Simulation summary

With revPBE, we obtain for an ordered Hf1.5Ti0.5N(010) slab [No. 38] (film thickness 3.7 Å) (remark: doubtful: it includes the strain energy of another functional's geometry) a surface energy of 2.3 J m-2.
Calculations on neutral tungsten on the sulfur site (W_S) in a sheet of WS2 (calculated in a cell of 36 atoms) with DFT (PBEsol) yield a M_tot per cell of 2 Bohr magnetons and a highest spin moment of any atom of 1.828 Bohr magnetons.
With PET-OMat-S (machine-learned potential), we obtain for NiPd5 [No. 164] a lowest optical phonon frequency at Γ (imaginary shown as negative) of 45.30 cm^-1.
With SevenNet-l3i5 (machine-learned potential), we obtain for ZrCe3O8 [No. 221] a ΘD (elastic) of 472.7 K.
Calculations on an In2S3(0001) slab [No. 167] (film thickness 8.9 Å) with PBEsol+D3(BJ) yield an ionisation energy of 6.8 eV.
With RPBE, we obtain for Li2Fe2CS [P4mm] (remark: doubtful) a density of states within about 0.4 eV of the Fermi energy of 0.468 states/eV per atom.
With DFT (PBE), we obtain for lithium-site zinc (Zn_Li) (site 1 of 2) in ordered LiTa0.5Nb0.5O3 [No. 146] (1 out of 8) an a of 5.207 Å, a c-axis length of 13.97 Å, a ⟨d⟩ from the doped site to its 6 NNs of 2.196 Å and a relative change in mean atomic volume of 0.811 %.
With DFT (r2SCAN), we obtain for nitrogen-site oxygen (O_N) (site 1 of 6) in W5TaN6 [No. 156] (doped with 5.56% oxygen) an a of 2.931 Å, a c-axis length of 19.27 Å, a ⟨d⟩ from the doped site to its 4 NNs of 2.173 Å and a relative change in mean atomic volume of -0.110 %.
Calculations on Hf substituting for La in KLaTi2O6 [P4/mmm] (1 in 4) with WC (remark: doubtful: it includes the strain energy of another functional's geometry) yield a substitution energy E_sub of 3.0 eV.
Calculations on a rock salt ScN(110) slab [No. 225] (film thickness 6.4 Å) with DFT (PBE) yield an average distance from each atom to its closest neighbor of 2.082 Å, a film thickness t from the outermost nuclear positions of 4.539 Å and a shortest nearest-neighbor distance of 2.079 Å.
Calculations on a two-dimensional (2D) nanosheet of MoTaSe4 [No. 12] (1L nanosheet) with PBE+D3(BJ) yield an average distance from each atom to its closest neighbor of 2.559 Å, an out-of-plane distance between the outermost atoms of 3.364 Å, an a of 3.365 Å and a b of 5.834 Å.
As measured, PbS (Fm-3m) has a formation enthalpy of -98 kJ/mol (give or take 0.023, at 298 K, by oxide melt solution calorimetry). Calculations on galena (PbS) [Fm-3m] with DFT (PBEsol) (remark: doubtful: it includes the strain energy of another functional's geometry) yield a formation energy of -0.5 eV atom⁻¹.